Calculated properties

crystal  space group  system  theory  calculated band gap [eV]  experiment
SnSeTe  P3m1, trigonal  -  r2SCAN meta-GGA  0.00  -
ordered Ge0.5Sn0.5SSe  -  atomically thin sheet, biaxially strained in plane by -1.2%  DFT (PBEsol)  0.17  -
GaAl5P3As3  P3m1, trigonal  -  PBEsol+D3(BJ)  1.16  -
monoclinic indium monoselenide  -  -  PBEsol+D3(BJ)  0.93  InSe (phase not stated): band gap = 1.2 eV
ordered VSe0.5S0.5  Pmmn, orthorhombic  -  DFT (PBE)  0.00  -
anatase hafnium oxide  -  -  DFT-LDA  4.19  HfO2 (phase not stated): band gap = 5.5 eV (bulk)
Cs2PbCdBr6  Pmm2, orthorhombic  -  HSE06@PBE  1.13  -
Ti2HfCN2  I4/mmm  -  DFT (PBE)  0.00  -
beta-lithium phosphate  Pmn2_1, orthorhombic  (100) biaxial strain, ε = -1.5%  HSE06@PBE  7.80  unstrained Li3PO4 (γ, Pnma): band gap = 8.0 eV (single crystal)
Sr2FeI6  Fm-3m  -  DFT-LDA  0.42  -
ordered BaZr0.5Ti0.5O3  Pmm2, orthorhombic  (001) biaxial strain, ε = -3%  PW91  2.53  unstrained BaZr0.5Ti0.5O3 (alloy, Pm-3m): band gap = 3.3 eV (diffuse reflectance)
ordered W0.25Mo0.75Te2  Imm2, orthorhombic  -  r2SCAN+rVV10  0.84  -
Ta3TiSi8  C222, orthorhombic  +1.2% uniaxial strain parallel to [010]  LAK  0.00  -
In3AuSn  Cm, monoclinic  cell parameters taken from In3CuSn  DFT (PBEsol)  0.00  -
LaYTaNbO8  P2, monoclinic  (001) biaxial strain, ε_∥ = +1.5%, ε_⊥ = 0  HSE06@PBE  5.48  -
B1 rubidium chloride  -  -  HSE06@PBE  6.33  band gap = 8.35 eV (NaCl structure)
ordered W0.5Mo0.5Se1.5Te0.5  P3m1, trigonal  -1.5% uniaxial strain parallel to [1-100]  HSE06@PBE  1.09  -
YSc2Ga2N5  R3m  -  LAK  1.10  -
ordered LiTa0.5Nb0.5O3  R-3, rhombohedral  (0001) biaxial strain, ε = -1.5%  HSE06@PBE  4.85  -
Zn2SSe  P3m1  -  HSE06@PBE  2.48  -
HfZr2TaN4  P3m1, trigonal  -  DFT-LDA  0.00  -
orthorhombic sodium tantalate  Pnma, orthorhombic  6 GPa  HSE06@PBE  4.74  NaTaO3 (orthorhombic, Pnma) at ambient pressure: band gap = 4.1 eV (direct)
WZ indium phosphide  -  -  r2SCAN meta-GGA  1.11  InP (P63mc): band gap = 1.42 eV (nanostructure, 300 K, photoluminescence)
ordered Sc0.25Ga0.5Al0.25N  P4mm, tetragonal  -  DFT-LDA  0.79  -
yttrium tantalate  P-4m2, tetragonal  2 GPa  DFT (PBE)  2.47  YTaO4 (P2/c): optical gap = 5.1 eV (at an unstated temperature, from absorption and luminescence, on a powder)
magnesium silicon phosphide  Pna2_1, orthorhombic  -  HSE06@PBE  2.55  MgSiP2 (chalcopyrite, I-42d): band gap = 2.34 eV (UV-vis-NIR transmittance)
YScInN3  P3m1, trigonal  -  DFT (PBE)  1.20  -
ordered Sn0.25Ge0.5Si0.25O2  Pmmm, orthorhombic  uniaxial strain ∥ [010]: +2%, transverse dimensions constant  HSE06@PBE  2.74  -
ordered Mg0.25Zn0.75S  Pm, monoclinic  +2.4% uniaxial strain parallel to [010]  DFT (PBEsol)  2.21  Mg0.25Zn0.75S (alloy, P63mc): band gap = 3.95 eV (film, 300 K, optical transmission)
ordered Hf0.5Zr0.5Se2  -  atomically thin sheet, biaxially strained in plane by +2%  DFT (PBEsol)  0.57  -
Ba3B2As4  P212121  +2% biaxial strain in the (010) plane  HSE06@PBE  2.08  -
GaB2PAs2  P3m1, trigonal  -  HSE06 hybrid DFT  1.32  -